First-principles data

Task: estimate the DFT-HSE06 result for ZnHfO3 in R3c.
Answer: calculated direct gap Eg^dir 5.38 eV and calculated band gap with SOC 5.38 eV

Task: estimate the DFT-r2SCAN result for the (101) Hf3Ge surface in P4_2/n, #86.
Answer: WF 3.7 eV

Q: What does r2SCAN+rVV10 give for YZnPO in R-3m, #166?
A: The heat of formation is -2.1 eV atom⁻¹.

Task: estimate the DFT-PBEsol result for La31Cr in Pm-3m, #221.
Answer: heat of formation 0.1 eV atom⁻¹

Task: estimate the DFT-r2SCAN result for the (10-14) surface of Cu4Zn3Ga2 in R-3m.
Answer: WF 4.5 eV

Q: What does DFT-r2SCAN give for neutral V(O) in Ca2MgO3 in P-3m1, #164?
A: The change in net spin moment caused by a single vacancy is 0.00 Bohr magnetons.

Task: estimate the DFT-r2SCAN result for xenotime yttrium phosphate.
Answer: volume per atom 12 Å3/atom
In the lab, YPO4 (I41/amd) shows a volume of 11.87 Å³/atom (diffraction).

Task: estimate the r2SCAN+rVV10 result for BaLu2Se4 in Pnma, #62.
Answer: calculated direct gap Eg^dir 1.62 eV

Q: What does DFT-HSE06 give for HgCdTeSe in R3m?
A: The calculated direct gap Eg^dir is 0.40 eV and the calculated band gap with SOC is 0.10 eV.

Task: estimate the DFT-r2SCAN result for Ca4Fe2O7 in Cmce, #64.
Answer: heat of formation -2.6 eV atom⁻¹

Q: What does r2SCAN, against HSE06's band edges give for Ti on Ta's site in monoclinic LaTaO4 in P21/c?
A: The defect donor level below the conduction band edge is 3.81 eV, the acceptor charge transition level referenced to the VBM is 1.22 eV and the energy separation between the deepest defect level and the nearest band edge is 1.22 eV.

Q: What does DFT-r2SCAN give for Ce2Ir12Si7 in P-6?
A: The density ρ is 14.54 g/cm³, the decomposition energy (negative if stable) is 8 meV per atom, the E_coh per atom is 6.89 eV atom⁻¹ and the N(EF) is 0.25 per eV per atom.

Q: What does DFT-r2SCAN give for Gd2CoSn6 in Cmmm, #65?
A: The heat of formation is -0.4 eV atom⁻¹.

Task: estimate the DFT-r2SCAN result for BaAu2O4 in I41/a.
Answer: density ρ 9.19 g/cm³, decomposition energy (negative if stable) -227 meV per atom and E_coh per atom 4.11 eV atom⁻¹

Task: estimate the the study of doping limits (r2SCAN+rVV10, against HSE06's band edges) result for La3AgSnSe7 in P6_3, #173.
Answer: E_CBM − E_pin for n-type doping 0.635 eV

Q: What does r2SCAN+rVV10 give for α-germanium telluride?
A: The bulk elastic modulus is 37 GPa.
In experiments on GeTe (R3m), the bulk modulus is 36.7 GPa (resonant ultrasound spectroscopy at room temperature).

Task: estimate the HSE06, with r2SCAN's spin-orbit correction result for CuZn2GaTe4 in I-42m, #121 (wavelength: 450, thickness: 1000, diameter: 30, bias: 2, gap: HSE06, bands: semilocal).
Answer: calculated absorber energy bandgap (Eg) in the photodiode 1.50 eV

Q: What does DFT-HSE06 give for Ag2Al2Se3S in C2?
A: The calculated electronic band gap is 2.5 eV.

Q: What does DFT-r2SCAN give for neutral V(N) in Zn2TiON2 in Cmc2_1, #36?
A: The change in net spin moment caused by a single vacancy is 1 Bohr magnetons.

Task: estimate the DFT-r2SCAN result for the (0001) cesium hexafluorohafnate surface in P-3m1, #164.
Answer: ΔE_ads(CO) with the XC functional of this run -0.127 eV and adsorbate bond length d(CO) 1.126 angstrom

Q: What does DD-RSH-CAM give for Pb2CdTeO6 in C2/c, #15?
A: The calculated electronic band gap from the dielectric-dependent range-separated hybrid DD-RSH-CAM is 4.10 eV.

Task: estimate the DFT-r2SCAN result for a neutral C vacancy in rhombohedral Al4C3 in R-3m (C-rich).
Answer: energy of formation 3.3 eV

Q: What does DFT-r2SCAN give for the (112) MnCo2Ga4 surface in P4/mmm, #123 (remark: on (112), nearest to Co)?
A: The H2 dissociation barrier starting from the gas-phase molecule at the r2SCAN level is 0.02 eV.

Task: estimate the the study of doping limits (r2SCAN, against HSE06's band edges) result for LaZn2PN4 in P3121.
Answer: p-type pinning level E_pin − E_VBM 0.64 eV and E_CBM − E_pin for n-type doping 0.87 eV